DFT results

HSE12s run on HfTaC2 (P4/nmm), (100) surface, 9.6 Å film (remark: doubtful: it includes the strain energy of another functional's geometry) finished: surface energy per unit area = 3.79 J/m²
DFT (PBEsol) run on MgLa2Al (#123), Si at the Al position, site fraction 1/8 finished: average DOS within approximately ±0.4 eV of the Fermi level = 0.854 states/eV per atom
HSE12 run on Ga6PAs5(100) surface (#5), thickness t = 6.0 Å finished: computed min. direct gap = 1.141 eV
rev-vdW-DF2 run on Ni10Si2SeS3 (#38) finished: average DOS within approximately ±0.4 eV of the Fermi level = 0.583 states/eV per atom, ΔE_mix vs. I4/mmm Ni5SiSe2 and I4/mmm Ni5SiS2 = -0.588 meV/atom
DFT-LDA run on Hg3ZnTe4 (#160) finished: computed HOMO-LUMO energy gap ΔE_HL = 0.000 eV
HSE06 hybrid DFT run on Zr4GaSi(101) surface (#124), thickness t = 4.1 Å finished: average DOS within approximately ±0.2 eV of the Fermi level = 1.008 states/eV per atom
GW (G₀W₀@PBEsol) run on Bi2Se2Te (#160), two-dimensional structure, 1-layer slab finished: computed energy gap = 1.45 eV [lab value: bulk Bi2Se2Te (alloy, R-3m): band gap = 0.25 eV (ARPES at 10-80 K)]
HISS run on ZrIr (Cmcm), (001) surface, 8.6 Å film (remark: doubtful: it includes the strain energy of another functional's geometry) finished: surface energy per unit area = 2.42 J/m²